Calculated properties

Within r²SCAN, averaged at 300 K, Li2ZrN2 [P-3m1] is found to have an average effective mass of holes of 0.62 m_e.

Within DFT-PBEsol, C14 CaMg2 is found to have a room-temperature resistivity of 11.1 micro-ohm cm.

Within DFT-HSE06, Pb2GeSe3 [P-3m1, no. 164] is found to have a calculated direct band gap of 0.50 eV.

K2PdAs2 (potassium palladium arsenide) [Cmcm, no. 63] (temperature: 300) was studied in r²SCAN+rVV10, where its maximum directional lattice thermal conductivity at 300 K from the Boltzmann transport equation with r2SCAN equals 1.20 W/(m K), its mean κ_lat at 300 K with no phonon–isotope scattering (r2SCAN phonon BTE) equals 0.93 W/(m K), its mode-averaged phonon linewidth normalized by frequency at 300 K in r2SCAN with van der Waals corrections equals 4.2 %, its relative coherence contribution to the lattice thermal conductivity at 300 K (dispersion-corrected r2SCAN) equals 11 %, its four-phonon scattering rate of heat-carrying phonons normalized to their total rate at 300 K (Boltzmann equation, r2SCAN functional) equals 10 % and its Λ50 at 300 K (phonon BTE, r2SCAN) equals 17.9 nm.

NaF (sodium fluoride) [Cmme, no. 67] was studied in r²SCAN, on the structure from r²SCAN+rVV10, of the electrons alone, at long wavelengths, where its r2SCAN refractive index equals 1.306 and its r2SCAN birefringence equals 0.007. As measured, NaF (NaCl structure, Fm-3m) has a refractive index of 1.3258 (at 589 nm, 298 K).

tetragonal GeS2 [I-42d, no. 122] was studied in r²SCAN+rVV10, where its static k value equals 8.3.

NbWHSe4 [P-6m2, no. 187] was studied in DFT-r2SCAN, where its hole effective mass in the heaviest direction equals 11.5 m_e, its energy separation to the next band at the valence band maximum equals 1.10 eV, its minimum energy separation to the next conduction band for states near the CBM equals 0.54 eV, its minimum VB1–VB2 splitting over states near the VBM equals 0.71 eV and its r²SCAN mean in-plane hole mass equals 1.03 m_e.

HgAlF4 (mercury aluminum fluoride) [C2/m, no. 12] was studied in DFT-HSE06, where its calculated direct band gap equals 4.95 eV, its mass density equals 5.16 g cm⁻³ and its signed distance to the hull of all other phases (positive above) equals 12 meV per atom.

Within r²SCAN+U, Pb2CoTaO6 [Fm-3m] is found to have a formation energy per atom of -1.92 eV atom⁻¹.

Within DFT-HSE06, TlAgHfTe3 (thallium silver hafnium telluride) [P21/m, no. 11] is found to have a calculated direct band gap of 1.02 eV.

Within r²SCAN+rVV10, SrIrH7 [P21/m] is found to have a mass density of 5.56 g cm⁻³, a signed distance to the hull of all other phases (positive above) of -15 meV per atom and an E_coh per atom of 3.31 eV atom⁻¹.

La4Lu intermetallic [Immm, no. 71] was studied in linear response in PBEsol, where its λe-ph equals 1.41.

epsilon-GaSe was studied in r²SCAN+rVV10, where its hole effective mass in the heaviest direction equals 1.62 m_e, its energy separation to the next band at the valence band maximum equals 1.28 eV, its minimum energy separation to the next conduction band for states near the CBM equals 0.06 eV, its minimum VB1–VB2 splitting over states near the VBM equals 1.08 eV and its avg. intralayer hole eff. mass equals 1.62 m_e. As measured, it has a hole mass of 1.1 m_e (epsilon (AB stacking), in the basal plane, 85 K, ARPES).

Within DFT-r2SCAN, SrZn(SeCN)4 [I-4c2, no. 120] is found to have a formation energy per atom of -0.08 eV atom⁻¹.

ThHfN2Te [I4mm] was studied in DFT-HSE06, where its total magnetic moment per atom equals 0.00 μ_B/atom.

Within r²SCAN+rVV10, KPdH4 (potassium palladium hydride) [P4/mmm, no. 123] (wavelength: 633, thickness: 10) is found to have a minimum principal-axis plasma energy ħω_p,min of 1.27 eV, a transparency bandwidth above the lowest plasmon energy of 2.91 eV, a R(633 nm) of 50 %, a plasmonic FOM (−Re ε/Im ε) at 633 nm of 0.22, a CIELAB L* of 70 and a CIE a* of 9.